Calculated properties

formula; space group; case; measured; method; remark; result
orthorhombic Al3 As1 P2; Imm2, #44; under biaxial strain of +1.6% in the (001) plane; -; DFT-r2SCAN; -; "lowest zone-center optical phonon frequency (negative if imaginary) 122.6 cm-1; lattice thermal conductivity (κxx + κyy + κzz)/3 at 300 K 49.50 W m-1 K-1; direction-averaged lattice contribution to the thermal conductivity at 300 K with every element isotopically pure 49.50 W m-1 K-1"
rhombohedral In4 P1 Sb3; R3m, #160; lattice parameters set to Ga₄PSb₃ values; -; PET-OMAD-S (machine-learned potential); without LO-TO splitting; ω_max(Γ) 362 cm-1
AlIn2Te2S2; Cm; -; -; DFT-r2SCAN; -; near-Fermi-level density of states (DOS, window half-width ≈ 0.2 eV) 0.261 states/eV per atom
monoclinic Ir1 Nb1; P2₁/m, #11; -; Ir1 Nb1 (P4/mmm): volume 15.67 Å³/atom (diffraction); SOGGA11; -; mean atomic volume 16.2 Å3/atom